{"formula": "monoclinic ordered Ge0.3Si0.7", "sg": "Cm", "xc": "hybrid DFT (HSE06)", "computed band gap [eV]": 1.11, "expt.": "Ge0.3Si0.7 (alloy, amorphous): optical gap 1.5 eV (film, hydrogenated (a-Si1-xGex:H))"}
{"formula": "monoclinic C20H8Cl4N2", "sg": "P2_1/c", "case": "at a pressure of 3 GPa", "xc": "DFT (LDA)", "computed band gap [eV]": 0.24}
{"formula": "fergusonite LaNbO4", "sg": "C2/c", "case": "+2.25% shear strain between [100] and [010]", "xc": "MS0", "computed band gap [eV]": 4.37, "expt.": "unstrained LaNbO4 (monoclinic fergusonite, C2/c): band gap 4.35 eV (powder, UV-vis diffuse reflectance)"}
{"formula": "Ti2Te", "sg": "Cmcm", "xc": "hybrid DFT (HSE06)", "computed band gap [eV]": 0.00}